Simulation summary

Calculations on LuTlTe2 (I4/mcm) with HSE06@PBE yield a calculated band gap of 1.32 eV.
With PBEsol, we obtain for a sheet of InS (+2.4% uniaxial strain along a shortest lattice vector) a calculated band gap of 1.71 eV.
With GW (G0W0@PBE), we obtain for NbO₅Ta (Pm, No. 6) (uniaxially strained by -1% along [100]) a calculated band gap of 3.00 eV.
With HSE06@PBE, we obtain for a 2D sheet of tungsten disulfide (biaxially strained in plane by -0.8%) a calculated band gap of 2.45 eV.
Calculations on SrBiNO2 (I4/mcm) (at 7.5 GPa) with r2SCAN yield a calculated band gap of 0.00 eV.
Calculations on Al₂In₂N₅Y (Cm, No. 8) with HSE06@PBE yield a calculated band gap of 2.15 eV.
Calculations on MoRu₂W₃ (Amm2, No. 38) (pressurized to 16 GPa) with PBEsol yield a calculated band gap of 0.00 eV.
Calculations on zinc chloride (R-3m, No. 166) (pressurized to 0.5 GPa) with WC yield a calculated band gap of 4.07 eV.
Calculations on V3Se4 (C2/m) (+2% biaxial strain in the (001) plane, other dimensions held) with PBE yield a calculated band gap of 0.00 eV.
With HSE06@PBE, we obtain for a 2D sheet of Mo₂S₃Se (biaxially strained in plane by +1%) a calculated band gap of 2.19 eV.
Calculations on Se₂Te₃Zn₅ (I-4m2, No. 119) (under uniaxial strain of +3% in the [001] direction, other dimensions fixed) with LDA yield a calculated band gap of 0.88 eV.
With HSE06, we obtain for elpasolite Br₆Cs₂NaY a calculated band gap of 5.53 eV.
Calculations on C₂CaMnO₆ (R-3, No. 148) (lattice fixed to that of CaMgC₂O₆) with PBEsol yield a calculated band gap of 1.85 eV.
With PBEsol, we obtain for GdYBi2 (R-3m) a calculated band gap of 0.00 eV.
With HSE06@PBE, we obtain for Hf₃O₈Sn (Amm2, No. 38) ((001)-plane biaxial strain: +3.6%) a calculated band gap of 3.94 eV.
With PBEsol, we obtain for Ge₂Si (P3m1, No. 156) (remark: doubtful: the gap is so narrow that the bands may be crossed or inverted) a calculated band gap of 0.05 eV.
With GW (G0W0@PBE), we obtain for C₂Si (P3m1, No. 156) (-3.6% equibiaxial strain in (0001), other strain components zero) a calculated band gap of 1.77 eV.
With LDA (VWN), we obtain for CoFe2Ni (P4/mmm) (on the lattice of CoPd2Ni) a calculated band gap of 0.00 eV.
Calculations on BiSbSe₄ (Cmmm, No. 65) with PBEsol yield a calculated band gap of 0.00 eV.
With PBE0@PBE, we obtain for BaHf₂O₆Sr (Pmm2, No. 25) a calculated band gap of 6.10 eV.
Calculations on NaO₂Sc (I4₁/amd, No. 141) (pressurized to 1.5 GPa) with rVV10 yield a calculated band gap of 3.52 eV.
Calculations on GaGeSbSe₄ (I-4m2, No. 119) with revPBE yield a calculated band gap of 0.00 eV.
As measured, MoAl2 (phase not stated) has a band gap of 0 eV (metallic, no gap). Calculations on MoAl2 (I4/mmm) with r2SCAN yield a calculated band gap of 0.00 eV.
With r2SCAN, we obtain for AlGaN₃Sc (P3m1, No. 156) (lattice fixed to that of ScInAlN₃) a calculated band gap of 1.76 eV.
With LDA, we obtain for Co₃NiSiSn (P3m1, No. 156) (lattice fixed to that of Co₃NiSiGe) a calculated band gap of 0.00 eV.
With HSE06@PBE, we obtain for Cd₂HgS₆Zn₃ (P3m1, No. 156) (lattice fixed to that of Cd₂HgZn₃Se₆) a calculated band gap of 1.46 eV.
Calculations on Cs2Tl2Br3F3 (R3m) with WC yield a calculated band gap of 1.90 eV.
With PBEsol, we obtain for AgAsCa (P6₃/mmc, No. 194) (uniaxially strained by +1% along [11-20]) a calculated band gap of 0.00 eV.
Calculations on HfS₄W (P-6m2, No. 187) with PBE+D3(BJ) yield a calculated band gap of 0.00 eV.
With HSE06@PBE, we obtain for Al₂GaInO₆ (Cm, No. 8) a calculated band gap of 4.39 eV.
As measured, unstrained Ag2Se (P212121) has a band gap of 0.2 eV (polycrystal). Calculations on silver selenide (I4/mmm, No. 139) ((001)-plane biaxial strain: -1%) with PBE yield a calculated band gap of 0.00 eV.
As measured, unstrained TiSi (Pnma) has a band gap of 0 eV (metallic, no gap). With r2SCAN, we obtain for B27 titanium monosilicide (uniaxially strained by +1.5% along [010]) a calculated band gap of 0.00 eV.